Q: What does r²SCAN give for V9Mo (space group C2/m)?
A: The atomic volume is 14 Å³/atom.

Q: What does r²SCAN give for Zr2NiAs (space group P21/m, monoclinic)?
A: The atomic volume is 18 Å³/atom.

Task: estimate the r²SCAN result for Zr6IrIn2 (space group P-62m, hexagonal).
Answer: atomic volume 22 Å³/atom

When NdSb (Fm-3m) is measured, the volume is 31.82 Å³/atom (diffraction).
Q: What does r²SCAN+rVV10 give for NdSb (space group P4/mmm, tetragonal)?
A: The atomic volume is 29 Å³/atom.

Q: What does r²SCAN give for BiZrNbO6 (space group P-31c)?
A: The atomic volume is 14 Å³/atom.

In the lab, Sb2S3 (Pnma) shows a volume of 24.37 Å³/atom (diffraction).
Task: estimate the r²SCAN+rVV10 result for Sb2S3 (space group R-3m, rhombohedral).
Answer: atomic volume 24 Å³/atom

Task: estimate the r²SCAN result for La2MnIn8 (space group P4/mmm, tetragonal).
Answer: atomic volume 26 Å³/atom

Task: estimate the r²SCAN result for Nd2O2(O2) (space group C2/m).
Answer: atomic volume 15 Å³/atom

Q: What does r²SCAN give for Pb3TeO6 (space group R-3, rhombohedral)?
A: The atomic volume is 17 Å³/atom.

Q: What does r²SCAN+rVV10 give for MnN2Cl2 (space group C2/m, monoclinic)?
A: The atomic volume is 21 Å³/atom.

Q: What does r²SCAN give for ScCrGe2 (space group Pbam, orthorhombic)?
A: The atomic volume is 17 Å³/atom.

Task: estimate the r²SCAN result for Cs2SnP4O13 (space group P-1, triclinic).
Answer: atomic volume 16 Å³/atom

Q: What does r²SCAN+rVV10 give for BTe (space group R-3m, rhombohedral)?
A: The atomic volume is 21 Å³/atom.

Task: estimate the r²SCAN+rVV10 result for NaSH·H2O (space group C2/m).
Answer: atomic volume 14 Å³/atom

Task: estimate the r²SCAN result for CoPtZn6 (space group Fmmm).
Answer: atomic volume 14 Å³/atom

Task: estimate the r²SCAN result for Fe2Ni5Zn (space group I4/mmm, tetragonal).
Answer: atomic volume 11 Å³/atom